Computed values

Q: What does GGA-PBEsol give for CsCl-type CoBe (remark: without LO-TO splitting)?
A: The highest zone-center phonon frequency is 544 cm⁻¹.

Task: estimate the PW91 result for WSiC2 in P3m1 ([11-20], [1-100] shear strain component = +3%).
Answer: density of states within about 0.2 eV of the Fermi level 0.381 states/eV per atom

Q: What does PBEsol+D3(BJ) give for Cu2SnS3 (dicopper tin trisulfide) in Cm (Cm-ordered) (remark: doubtful: it includes the strain energy of another functional's geometry)?
A: The formation energy is -0.36 eV per atom.
Experimentally, Cu2SnS3 (Cc) has a formation enthalpy of -264 kJ/mol (from its formation enthalpy from sulphides).

Q: What does MACE-MPA-0 (machine-learned potential) give for GeSi3O8 in Cmmm?
A: The formation energy is -2.52 eV per atom.

Task: estimate the GGA-PBEsol result for LaPtSn in F-43m.
Answer: density of states within about 0.2 eV of the Fermi level 1.846 states/eV per atom and mean Fermi velocity 1.742 10⁵ m/s

Task: estimate the r²SCAN result for MnYSi in P4/nmm.
Answer: net magnetic moment 0.66 μB per atom

Q: What does vdW-DF give for Ba2SrZrTi2O9 in Cmmm?
A: The mean electron effective mass is 0.69 electron masses.

Task: estimate the GGA-PBEsol result for W in Im-3m.
Answer: elastic constant C44 151.6 GPa, Poisson's ratio (Hill average) 0.291, longitudinal speed of sound in a polycrystal 5.253 km/s, transverse speed of sound in a polycrystal 2.850 km/s and elastic Debye temperature 377.9 K
As measured, it has a C44 of 151.5 GPa (single crystal), a Poisson's ratio of 0.28 (polycrystal, 295 K), a longitudinal speed of sound of 5.41 km/s (bulk (plate) velocity, drawn), a transverse speed of sound of 2870 m/s (bcc) and a Debye temperature of 310 K (3-layer polytype, calorimetric, Debye curve fitted where Cm = half of 3R).

Task: estimate the PBE+D3(BJ) result for NbLuSe6 in Pm (at a pressure of 1 GPa).
Answer: longest distance from Se to its first shell of neighbours 2.859 Å and change in volume -2.142 %

Task: estimate the GGA-PBEsol result for cubic barium titanate ([111] axis strained uniaxially by +3%).
Answer: volume 12.8 Å³ per atom
When unstrained BaTiO3 (Pm-3m) is measured, the volume is 12.86 Å³/atom (diffraction).

Task: estimate the GGA-PBE result for AlHgCaLi in F-43m.
Answer: volume 20.6 Å³ per atom

Q: What does GGA-PBEsol give for CoFeMn2 in Pmm2 (uniaxially strained by +2% along [001], zero transverse strain) (remark: doubtful)?
A: The density of states within about 0.2 eV of the Fermi level is 1.129 states/eV per atom, the mean Fermi velocity is 2.779 10⁵ m/s, the energy relative to the unstrained cell is 6.679 meV/atom and the uniaxial stress, positive in tension is 10.33 GPa.

Q: What does GGA-PBEsol give for RhTe in P63/mmc?
A: The density is 9.831 g/cm³, the mean distance to the nearest neighbour is 2.704 Å, the lattice constant a is 4.006 Å, the lattice constant c is 5.602 Å and the mean distance from the Rh site to its 8 nearest neighbours is 2.728 Å.
As measured, it has a = 3.99, c = 5.66 Å (diffraction).

Q: What does GGA-PBE give for TiZrHfN3 in P3m1 (+1.5% isotropic strain within the (0001) plane)?
A: The lattice constant a is 3.216 Å, the lattice constant c is 7.620 Å, the density is 8.749 g/cm³, the mean distance to the nearest neighbour is 2.226 Å, the shortest distance from Zr to its first shell of neighbours is 2.270 Å and the longest distance from Zr to its first shell of neighbours is 2.324 Å.

Task: estimate the HSE06@PBE result for ordered Mg0.5Zn0.5O in P-6m2 ([0001] axis strained uniaxially by -0.8%).
Answer: theoretical smallest direct gap 3.871 eV
In experiments on Mg0.5Zn0.5O (alloy, P63mc), the band gap is 4.5 eV (film).

Q: What does GGA-PBEsol give for In4GaAlP6 in Cm (+3% uniaxial strain along [100], other dimensions held)?
A: The mean electron effective mass is 0.07 electron masses.

Task: estimate the PBE+D3(BJ) result for AlInGa2S6 in R3.
Answer: theoretical smallest direct gap 1.152 eV

Task: estimate the GGA-PBE result for Cd5Co5Sr2 in P-6m2 (in the unit cell of Sr2Pt5Cd5).
Answer: mean distance to the nearest neighbour 2.667 Å and mean distance from the Co site to its first shell of neighbours 2.726 Å

Task: estimate the GGA-PBEsol result for SnHfS4 in Cmmm (+0.75% isotropic strain within the (001) plane).
Answer: longest distance from S to its first shell of neighbours 2.659 Å and strain normal to the (001) plane -0.586 %

Task: estimate the LDA+U result for ordered BaZr0.5Ti0.5O3 in Amm2 ([100] axis strained uniaxially by -1%).
Answer: theoretical band gap 2.92 eV
Experimentally, unstrained BaZr0.5Ti0.5O3 (alloy, Pm-3m) has a band gap of 3.3 eV (diffuse reflectance).

Q: What does PET-OMAD-S (machine-learned potential) give for Mg6S3SeTe2 in P3m1?
A: The shear modulus (Hill average) is 13.17 GPa, the Young's modulus (Hill average) is 35.98 GPa, the elastic constant C11 is 66.83 GPa, the elastic constant C12 is 39.27 GPa, the elastic constant C13 is 30.55 GPa and the elastic constant C33 is 67.16 GPa.

Task: estimate the r²SCAN+rVV10 result for ordered PdNiGe0.5Si1.5 in Pm (remark: doubtful: it includes the strain energy of another functional's geometry).
Answer: formation energy -0.44 eV per atom

Q: What does MEAM (force field) give for hexagonal close-packed magnesium (-2.4% isotropic strain within the (11-20) plane)?
A: The lowest optical phonon at the zone centre (negative if imaginary) is 141.0 cm⁻¹.

Q: What does GGA-PBE give for Ni4TbSi in Cmmm (-0.5% isotropic strain within the (001) plane)?
A: The lattice constant a is 5.051 Å, the lattice constant b is 8.134 Å, the lattice constant c is 3.973 Å, the density is 8.583 g/cm³, the mean distance to the nearest neighbour is 2.445 Å and the shortest distance from Si to its first shell of neighbours is 2.369 Å.
Measurements on Ni4TbSi (Cmmm) find a = 5.058, b = 8.213, c = 3.948 Å (298 K, powder X-ray diffraction, on the paper's own axes).